Simulation summary

At the DFT-HSE06 level, La3SnO6 (R-3) shows a calculated least direct gap of 3.43 eV.

According to DFT-HSE06, ordered Sn0.75Ge0.25O2 (Immm) has a calculated least direct gap of 2.88 eV and a calculated band gap with spin-orbit coupling of 2.88 eV.

At the DFT-HSE06 level, P2-NaCoO2 shows a calculated least direct gap of 4.16 eV.

At the DFT-HSE06 level, HgIn2Se3 (C2/m) shows a calculated least direct gap of 1.95 eV and a calculated band gap with spin-orbit coupling of 1.83 eV.

According to DFT-HSE06, Ca3MgTe4 (Cmmm) has a calculated least direct gap of 2.45 eV and a calculated band gap with spin-orbit coupling of 1.92 eV.

At the DFT-HSE06 level, BeZnGe2As4 (I-4) shows a calculated least direct gap of 1.59 eV and a calculated band gap with spin-orbit coupling of 1.18 eV.

According to DFT-HSE06, GdNbO4 (C2/c) has a calculated least direct gap of 5.38 eV. Measurements on it find an optical gap of 4.93 eV (from a fit that allows for excitons, at an unstated temperature, by diffuse reflectance, on a powder).

According to DFT-HSE06, scheelite-type NaTcO4 (I41/a) has a calculated least direct gap of 4.10 eV and a calculated band gap with spin-orbit coupling of 4.10 eV.

According to DFT-HSE06, In2Ge2O7 (Fd-3m) has a calculated least direct gap of 3.12 eV and a calculated band gap with spin-orbit coupling of 3.09 eV. Experiment gives In2Ge2O7 (C2/m) a band gap of 4.43 eV.

At the DFT-HSE06 level, NaBC4N4 (Fd-3m) shows a calculated least direct gap of 8.27 eV, a density of 1.11 g/cm³ and an energy above competing phases of 427 meV/atom. Measurements on it find a density of 1.15 g/cm³ (cubic, single crystal, calculated from X-ray cell).

According to DFT-HSE06, Cd3Se2S (Cc) has a calculated least direct gap of 1.64 eV, a density of 5.26 g/cm³ and an energy above competing phases of 4 meV/atom.

According to DFT-HSE06, CsGdBeTe3 (Cmcm) has a calculated least direct gap of 2.15 eV and a calculated band gap with spin-orbit coupling of 1.84 eV.

At the DFT-HSE06 level, Ba3Bi2O (Pbam) shows a calculated least direct gap of 0.72 eV.

According to DFT-HSE06, AgInTeSe (I212121) has a calculated least direct gap of 0.94 eV.

At the DFT-HSE06 level, Hg2CdSe3 (Cc) shows a calculated least direct gap of 0.37 eV and a calculated band gap with spin-orbit coupling of 0.25 eV.

According to DFT-HSE06, Zn2GaO2N (P63mc) has a calculated least direct gap of 2.46 eV and a density of 5.82 g/cm³.

According to r²SCAN+rVV10, ZnAl2O4 spinel (Fd-3m) has a calculated least direct gap of 4.77 eV.

At the DFT-r2SCAN level, Ca2NiCoN2 (Pmmm) shows a calculated least direct gap of 0.22 eV.

At the DFT-HSE06 level, Tl4TeCl2 (I-42d) shows a calculated least direct gap of 1.72 eV.

At the DFT-HSE06 level, MgSiTeO6 (P-31c) shows a calculated least direct gap of 5.55 eV, a calculated band gap with spin-orbit coupling of 5.41 eV, a density of 4.98 g/cm³ and an energy above competing phases of 51 meV/atom.

At the DFT-HSE06 level, Zn4Si2O7(OH)2·H2O (Imm2) shows a calculated least direct gap of 5.49 eV.

According to DFT-HSE06, Na2HgSiTe4 (I-4) has a calculated least direct gap of 2.16 eV and a calculated band gap with spin-orbit coupling of 1.97 eV.

According to HSE06+D3, Sb2OSe2 (P4/nmm) has a calculated least direct gap of 0.06 eV, a calculated band gap with spin-orbit coupling of 0.12 eV, a density of 6.62 g/cm³ and an energy above competing phases of 89 meV/atom.

At the DFT-HSE06 level, Cs2NaYCl6 (Fm-3m) shows a calculated least direct gap of 6.51 eV.